DFT results

P3 Sb1 Y4 [Cmmm] by GGA-PBEsol => formation energy from the elements -1.52 eV/atom
Mg5 Pd3 Sc1 Zn3 [Imm2] by r²SCAN => D(E) averaged from about 0.4 eV below to about 0.4 eV above E_F 0.375 states/eV per atom, energy relative to the composition-weighted average of Sc2PdZn and Mg2PdZn in their Fm-3m forms 6.038 meV per atom
GeSiCSn [Cc], at 10 GPa by HISS => theoretical lowest direct bandgap 0.678 eV
Nb1 P2 Sb2 Ti3 [P3m1] by HSE => volume per atom 17.8 Å³/atom
Ge1 O4 Sn1 [I-4m2] by SCAN+rVV10 => volume per atom 11.9 Å³/atom
Al1 In1 S2 [I4/mcm] by SG4 => formation energy from the elements -0.77 eV/atom
Al1 V1 [Cmmm] by r²SCAN => formation energy from the elements -0.29 eV/atom
Ca4Al6O13 [I-43m] by LDA => volume per atom 14.3 Å³/atom [expt.: volume 15.12 Å³/atom (diffraction)]